First-principles data

Calculations on Ga2AlP2As (P-3m1) with DFT-PBEsol yield a density of electronic states g(E) within roughly 0.2 eV on either side of the Fermi level of 0.425 states/eV per atom, a shear modulus (VRH average) of 37.77 GPa, an E_Hill of 100.0 GPa, an elastic stiffness constant C11 of 149.2 GPa, an elastic stiffness constant C12 of 64.29 GPa and an elastic stiffness constant C13 of 71.92 GPa.
Calculations on NaH3N3C3O3Cl (R3m) (biaxial ε_∥ = -0.75%, (0001) plane) with hybrid DFT (HSE06) yield a calculated E_g of 6.47 eV.
Calculations on N5Nb4 (I4/m) (+0.75% [100] uniaxial strain) with PBEsol+DMFT yield a maximum dynamically screened moment of a d shell in the paramagnetic state of 0.061 μB, a highest instantaneous on-site magnetic moment of the d electrons of 1.552 μB and a QP mass enhancement of 1.071.
With DFT (r2SCAN), we obtain for Al2As3In2P (R3m) (+2.25% shear deformation between [1-100] and [11-20]) a wavenumber of the lowest-lying optical phonon at the Brillouin zone centre (negative if imaginary) of 44.57 cm⁻¹.
With AM05, we obtain for HfRu2Al (R-3m) (remark: doubtful: it includes the strain energy of another functional's geometry) a formation energy of -0.70 eV atom⁻¹.
Calculations on S3SnZn (R-3) with hybrid DFT (HSE06) yield a calculated smallest valence-to-conduction band gap at the same k-point of 2.321 eV.
Calculations on FS2Ta (Imma) with DFT-PBEsol (remark: without LO-TO splitting) yield a top zone-centre optical mode of 583 cm⁻¹.
With r²SCAN+SOC, we obtain for Ga2Ge3InLa3Y3 (C2) a density of electronic states g(E) within roughly 0.4 eV on either side of the Fermi level of 0.672 states/eV per atom and an excess enthalpy over a mechanical mixture of Amm2 LaYGaGe and Amm2 LaYInGe of 5.407 meV atom⁻¹.
Calculations on Sb3AlNAs3 (Cm) with SOGGA (remark: without LO-TO splitting) yield a top zone-centre optical mode of 663 cm⁻¹.
With HSEsol, we obtain for Zr2NiAl8 (P4/mmm) a calculated E_g of 0.00 eV.
Calculations on ZnSnP2 (P-4m2) (-1% biaxial strain in the (001) plane) with hybrid DFT (HSE06) yield a calculated E_g of 1.36 eV. Experiment gives unstrained ZnSnP2 (I-42d) a band gap of 1.67 eV (295 K, band-to-band photoluminescence).
With rVV10, we obtain for C3GeNb3Sn (Pmm2) an incompressibility of 120 GPa.
Calculations on vacancy-ordered double perovskite Cs2ZrBr6 (Fm-3m) with PBEsol+D3(BJ)-ATM (remark: without LO-TO splitting) yield a top zone-centre optical mode of 230 cm⁻¹.
Calculations on LiNO3 (R32) with hybrid DFT (HSE06) yield a calculated smallest valence-to-conduction band gap at the same k-point of 5.388 eV.
With DFT (r2SCAN), we obtain for AsBa4P3Sc4 (I4mm) a density of electronic states g(E) within roughly 0.4 eV on either side of the Fermi level of 0.871 states/eV per atom, a frequency of the highest optical mode at Γ in the computed cell of 313.7 cm⁻¹ and an excess enthalpy over a mechanical mixture of P4/nmm BaScAs and P4/nmm BaScP of 1.194 meV atom⁻¹.
Calculations on ordered Ta0.2Nb0.8N (Amm2) with DFT-PBEsol yield a formation energy of -1.33 eV atom⁻¹.
Calculations on Hf3C2 (R-3m) with TM yield a density of electronic states g(E) within roughly 0.2 eV on either side of the Fermi level of 0.473 states/eV per atom.
With DFT (r2SCAN), we obtain for Sc2H2ClBr3 (P3m1) a hole effective mass (harmonic mean over directions) of 1.527 m0.
With PBE0+SOC, we obtain for HgPbS2 (P-4m2) (at 1.5 GPa) (remark: without LO-TO splitting) a top zone-centre optical mode of 269 cm⁻¹.
Calculations on ordered TiSi0.5Ge0.5 (Pmmm) with hybrid DFT (HSE06) yield a formation energy of -0.53 eV atom⁻¹.
Calculations on alpha-TeO2 (P41212) (-1% biaxial strain in the (110) plane) with DFT-PBEsol yield a volume per atom of 14.3 Å^3/atom. Experimentally, unstrained TeO2 (P41212) has a volume of 14.70 Å³/atom (diffraction).
Calculations on MgRhSb (F-43m) with RPA@r²SCAN yield a formation energy of -0.53 eV atom⁻¹.
With DFT-PBEsol, we obtain for AlAs2Na3 (Ibam) (remark: doubtful) a mean clamped-ion dielectric constant of 7.778 and a mean long-wavelength refractive index of 2.789.
Calculations on rutile MoO2 (P42/mnm) with DFT (LDA) yield a density of electronic states g(E) within roughly 0.2 eV on either side of the Fermi level of 0.904 states/eV per atom, a near-E_F spin polarization of 31.77 % and a largest atomic spin magnetic moment of 1.235 μB.